Simulation summary

Q: What does r2SCAN give for tetragonal CuTi2ZrN (P4/mmm)?
A: The lattice constant a is 4.078 Å, the lattice constant c is 4.401 Å, the density is 6.002 g/cm³, the mean distance to the nearest neighbour is 2.240 Å and the mean distance from Cu to its 12 nearest neighbours is 2.961 Å.

Q: What does PBEsol give for rhombohedral GaIn4PSb4 (R3m) (remark: without LO-TO splitting)?
A: The highest zone-center phonon frequency is 295 cm-1.

Q: What does rMS-RPBEl give for monoclinic AuLaSe2 (C2/m) (-2% (001) biaxial strain)?
A: The volume is 31.8 Å³/atom.

Task: estimate the rigid-ion Morse (force field) result for MgZn5O6 (P-3m1) (+1% uniaxial strain along [0001], other dimensions held).
Answer: energy relative to the unstrained cell 0.977 meV/atom and uniaxial stress, positive in tension 3.415 GPa

Task: estimate the PBEsol+SOC result for BaPdH6 (R-3m).
Answer: lowest optical phonon at the zone centre (negative if imaginary) 81.36 cm⁻¹

Q: What does HISS give for RbCdIrCl6 (P312) (remark: doubtful)?
A: The hole mass (harmonic mean over directions) is 2.782 m_e.

Task: estimate the HSEsol result for cubic GaNiMo2 (F-43m) (lattice fixed to that of Fe2NiGa).
Answer: computed band gap 0.00 eV

Q: What does PBEsol give for RbK2ScCl6 (R-3) (+1% uniaxial strain along [11-20])?
A: The volume is 31.4 Å³/atom.

Task: estimate the r2SCAN result for tetragonal NiRhYB2C (I-4m2).
Answer: formation energy -0.69 eV/atom

Q: What does PBEsol give for orthorhombic PdTe2 (Pnnm) (lattice fixed to that of NiTe2)?
A: The density of states within about 0.2 eV of the Fermi level is 0.509 states/eV per atom.

Q: What does PBEsol give for monoclinic Be4Si3CN8 (C2) (under uniaxial strain of -3.6% in the [001] direction)?
A: The energy relative to the unstrained cell is 16.77 meV/atom and the uniaxial stress, positive in tension is -18.91 GPa.

Task: estimate the PBEsol result for orthorhombic VSi2 (Cmcm).
Answer: volume 12.7 Å³/atom
When VSi2 (P6422) is measured, the volume is 12.82 Å³/atom (diffraction).

Q: What does mBEEF give for Ba2AlAu (Amm2)?
A: The volume is 35.6 Å³/atom.

Task: estimate the r2SCAN result for cubic SnCuAuMg (F-43m).
Answer: volume 17.8 Å³/atom

Task: estimate the r2SCAN result for monoclinic GaIn2Na3O6 (C2/m).
Answer: density 5.385 g/cm³, mean distance to the nearest neighbour 2.176 Å, lattice constant a 5.406 Å, lattice constant b 9.364 Å, lattice constant c 5.657 Å and β of the conventional cell 90.01 °

Q: What does r2SCAN give for tetragonal MoTaN (P4/nmm)?
A: The volume is 12.4 Å³/atom.
Measurements on MoTaN (P4/nmm) find a volume of 12.34 Å³/atom (diffraction).